Simulation summary

We ran WC on SbFeO2F2 in C2/c, no. 15 (at 8 GPa) and found that its largest spin moment on one atom is 3.838 μB.
When Li2MnCr3O8 in P63mc, no. 186 is calculated with PBE, the largest spin moment on one atom is 3.141 μB.
We ran r2SCAN on VAlO3 in R3c (spins ferromagnetic) and found that its largest spin moment on one atom is 1.830 μB.
When Mn2V8CGe6 in P-31m is calculated with PBE, the largest spin moment on one atom is 1.130 μB.
We ran RPBE on a 2D sheet of CrGaS2Cl2 (on the lattice of CrGaS2Br2) and found that its largest spin moment on one atom is 3.126 μB.
In experiments on K2ReCl6 (Fm-3m), the ordered moment is 2.7 μB (for Re, neutron diffraction). We ran PBEsol on antifluorite K2ReCl6 in Fm-3m (remark: not the ground state) and found that its largest spin moment on one atom is 1.755 μB.
As measured, unstrained CrVO4 (Cmcm) has an ordered moment of 2.1 μB (powder, for Cr, 4.2 K, low-resolution neutron diffraction). When orthorhombic CrVO4 in Cmcm (-1% uniaxial strain along [001]) is calculated with PBE, the largest spin moment on one atom is 2.299 μB, the energy relative to the unstrained cell is 0.589 meV/atom and the uniaxial stress, positive in tension is -1.435 GPa.
We ran LDA on rhombohedral neodymium oxyfluoride and found that its largest spin moment on one atom is 2.983 μB.
We ran HSE06 on lead nickel tungstate in Fm-3m, no. 225 (-2% uniaxial strain along [001]) and found that its largest spin moment on one atom is 1.742 μB.
When Sr2TiMoO6 in I4/m (-1% biaxial strain in the (110) plane) is calculated with HSE06, the largest spin moment on one atom is 0.909 μB.
We ran HSE06 on CuZnSn2O6 in R3, no. 146 (at 4 GPa) and found that its largest spin moment on one atom is 0.697 μB.
We ran PBE on Ti13Cr8Al9 in R3m, no. 160 and found that its largest spin moment on one atom is 3.020 μB.
When Li2IrO3 (Fddd) is measured, the ordered moment is 0.47 μB (for Ir, for a moment that rotates on an ellipse, at 5.6 K, by neutron diffraction, on a powder). When lithium iridate in C2/m, no. 12 is calculated with vdW-DF-cx, the largest spin moment on one atom is 0.542 μB.
We ran r²SCAN+rVV10 on MnFePtPd in Pmmm, no. 47 and found that its largest spin moment on one atom is 3.873 μB.
When Pb2NiB2O6 in P21/c, no. 14 is calculated with PBE+U, the largest spin moment on one atom is 1.780 μB.
We ran PBE+U on Cr2S3O9 in P63/m, no. 176 and found that its largest spin moment on one atom is 2.960 μB.